First-principles data

Ag4 Cd1 La2 Mg1 in #123
functional: optB88-vdW
volume: 23.4 Å³/atom

As1 O8 Ta1 Y2 in #8
functional: MACE-MPA-0 (machine-learned potential)
volume: 12.5 Å³/atom

TiSnS4 in P-3m1
functional: vdW-DF
volume: 23.4 Å³/atom

Mo6C5 in C2/m
functional: PBEsol
volume: 11.1 Å³/atom

Ge2STe in Pm
functional: PBEsol
volume: 24.0 Å³/atom

CuAu-ordered GaAlN2, ε_[001] = -3%, uniaxial
functional: PET-OMat-S (machine-learned potential)
volume: 11.1 Å³/atom

Hf1 Si8 Ti7 in #47, ε_[010] = +1.6%, uniaxial
functional: PBEsol
volume: 14.5 Å³/atom

BiAlO3 in P4mm
functional: PBEsol
volume: 11.7 Å³/atom

NiGe2 in Cmce, +2% biaxial strain in the (001) plane
functional: r2SCAN
volume: 15.2 Å³/atom

Al1 C3 Ta4 in #194
functional: PBEsol
volume: 12.6 Å³/atom
experiment: volume 12.64 Å³/atom (293 K, diffraction)

Al2 Co1 in #164
functional: PBE
volume: 13.7 Å³/atom

As4 B1 Ga3 in #215
functional: GFN1-xTB (tight binding)
volume: 21.0 Å³/atom

Cu5 Sn1 in #187
functional: MACE-MPA-0 (machine-learned potential)
volume: 14.8 Å³/atom

As3 Ga5 Sb2 in #5
functional: PBE
volume: 26.1 Å³/atom

Ge2 Si3 in #160
functional: PBE
volume: 21.6 Å³/atom

Al1 Ga5 N6 in #8, under biaxial strain of +0.8% in the (010) plane
functional: PBEsol
volume: 11.3 Å³/atom

Pt3 Se5 Te3 Zr1 in #156, under biaxial strain of +2% in the (0001) plane
functional: PBE+D3(BJ)
volume: 23.2 Å³/atom

Co1 Pt1 Ru1 Si6 in #44
functional: LAK
volume: 14.3 Å³/atom

rhombohedral KNbO3
functional: PET-OMat-S (machine-learned potential)
volume: 13.7 Å³/atom
experiment: KNbO3 (P4mm): volume 12.98 Å³/atom (diffraction)

LaCu2 in P6/mmm
functional: WC
volume: 19.8 Å³/atom
experiment: volume 20.81 Å³/atom (diffraction)

C1 Ge4 Sn3 in #156
functional: SevenNet-0 (machine-learned potential)
remark: doubtful: it relaxed to a cell whose proportions differ from the given one's by over 8%
volume: 24.0 Å³/atom

In4 S1 Se1 Te2 in #156
functional: PBE+D3(BJ)
volume: 31.1 Å³/atom

Cu1 Zr1 in #8
functional: EAM (force field)
remark: doubtful: it relaxed to a cell whose proportions differ from the given one's by over 8%
volume: 18.2 Å³/atom

Cl2 Fe1 in #166
functional: rev-vdW-DF2
volume: 20.4 Å³/atom
experiment: volume 21.91 Å³/atom (diffraction)

Ba2 O6 Sr1 W1 in #148
functional: MACE-MPA-0 (machine-learned potential)
volume: 16.6 Å³/atom

TiNbCSi in R3m
functional: PBE
volume: 13.7 Å³/atom

Al1 Ga1 N3 Sc1 in #63
functional: SevenNet-l3i5 (machine-learned potential)
volume: 10.1 Å³/atom

Ge1 N4 Si2 in #11, under biaxial strain of -1.5% in the (001) plane
functional: GFN1-xTB (tight binding)
volume: 11.6 Å³/atom

Ga1 In1 P2 in #156
functional: r2SCAN
volume: 23.0 Å³/atom

Si1 Zr2 in #140, under biaxial strain of +3% in the (001) plane
functional: PBEsol
volume: 19.7 Å³/atom
experiment: unstrained Si1 Zr2 (I4/mcm): volume 19.39 Å³/atom (diffraction)

TiNbO4 in P-4m2, at 6 GPa
functional: PET-OMat-S (machine-learned potential)
volume: 10.2 Å³/atom

Hg8 S3 Se2 Te3 in #99
functional: PBE
volume: 36.1 Å³/atom